DFT results

PBEsol predicts that Cd4Sb2Se (space group I4/mmm) has a volume of 28.4 Å³/atom.
r²SCAN predicts that BeRuSi (space group I4mm) has a volume of 11.1 Å³/atom.
MACE-MPA-0 (machine-learned potential) gives RuW3Ni2Cu2Al8 (space group Fmmm) a volume of 13.7 Å³/atom.
PBEsol predicts that Al2Pd5Y (space group I4/mmm) (pressurized to 10 GPa) has a volume of 14.6 Å³/atom.
HSE06 predicts that SrMnAgP (space group P4/nmm) (remark: doubtful) has a volume of 23.3 Å³/atom.
PBEsol predicts that C3N6Y2 (space group R-3c) (+2.4% biaxial strain parallel to (0001)) has a volume of 16.6 Å³/atom.
PET-OMat-S (machine-learned potential) gives CdSc2Zr (space group P4/mmm) (+2.25% biaxial strain in the (001) plane) a volume of 23.5 Å³/atom.
r²SCAN gives GeHf3N (space group Cmcm) (-0.8% biaxial strain parallel to (100)) a volume of 15.9 Å³/atom.
PBEsol predicts that NiB2SiO6 (space group R-3) has a volume of 8.0 Å³/atom.
AM05 gives Au2C3Ga2 (space group R3m) a volume of 14.0 Å³/atom.
rVV10 predicts that C12H14N4O6Hg (space group P-1) has a volume of 9.7 Å³/atom.
PET-OMat-S (machine-learned potential) predicts that HfO4V (space group C2/m) (+0.8% biaxial strain parallel to (001)) has a volume of 13.5 Å³/atom.
PBEsol gives Nb8Rh (space group Fmmm) a volume of 17.0 Å³/atom.
r2SCAN-L predicts that L12 Pt3Sn (space group Pm-3m) (+2% uniaxial strain along [111]) has a volume of 16.8 Å³/atom. In the lab, unstrained Pt3Sn (Pm-3m) shows a volume of 16.00 Å³/atom (diffraction).
PBEsol gives IrSn2 (space group Fm-3m) a volume of 21.2 Å³/atom. In experiments on it, the volume is 21.22 Å³/atom (diffraction).
HSE06+D3 predicts that C20H14N4 (space group P-1) has a volume of 9.9 Å³/atom. In experiments on it, the volume is 10.10 Å³/atom (150 K, diffraction).
PBEsol gives MoNi8V (space group P4/m) a volume of 11.0 Å³/atom.
GFN1-xTB (tight binding) gives AlAs2Ga2P (space group Imm2) a volume of 22.8 Å³/atom.
HSE06 gives ordered CdGa1.5Al0.5In (space group C2/m) a volume of 21.5 Å³/atom.
r2SCAN+D3(BJ)-ATM predicts that CS14 (space group R-3m) (pressurized to 6 GPa) has a volume of 20.1 Å³/atom. In the lab, CS14 (R-3m) at ambient pressure shows a volume of 25.30 Å³/atom (diffraction).
PET-OMat-S (machine-learned potential) predicts that AgAlCd2Se4 (space group P1) has a volume of 27.7 Å³/atom.
PET-MAD-S 1.6 (machine-learned potential) gives Cu4Zn5 (space group I4/mmm) (+2% biaxial strain in the (001) plane) (remark: doubtful: it relaxed to a cell whose proportions differ from the given one's by over 8%) a volume of 12.7 Å³/atom.
HSE06 gives AlGa4InSb6 (space group Pmm2) a volume of 30.0 Å³/atom.
HSE06 predicts that Cd2PbSeTe2 (space group P3m1) has a volume of 36.7 Å³/atom.
GAM gives RuTa5 (space group Cmmm) a volume of 17.4 Å³/atom.
PBEsol gives C2GaNb4 (space group R-3m) a volume of 14.1 Å³/atom.
EAM (force field) predicts that AlCuPt2 (space group P2/m) (-2% uniaxial strain parallel to [001]) (remark: doubtful: it relaxed to a cell whose proportions differ from the given one's by over 8%) has a volume of 14.0 Å³/atom.
MACE-MPA-0 (machine-learned potential) predicts that AgPSe2 (space group R-3m) has a volume of 20.6 Å³/atom.
HSE06+D3(BJ) predicts that C4F4S3 (space group P-1) (remark: doubtful: the cell isn't fully relaxed) has a volume of 16.5 Å³/atom.
HSE06 gives GaHg2NaS4 (space group I-42m) (+2.25% biaxial strain parallel to (001)) a volume of 24.7 Å³/atom.
PET-OMat-S (machine-learned potential) gives BaCu2P2 (space group I4/mmm) (+2.4% biaxial strain in the (100) plane) a volume of 20.0 Å³/atom.
PET-MAD-S 1.6 (machine-learned potential) gives Si6CSn4Ge (space group P1) (-1.5% biaxial strain in the (010) plane) a volume of 22.0 Å³/atom.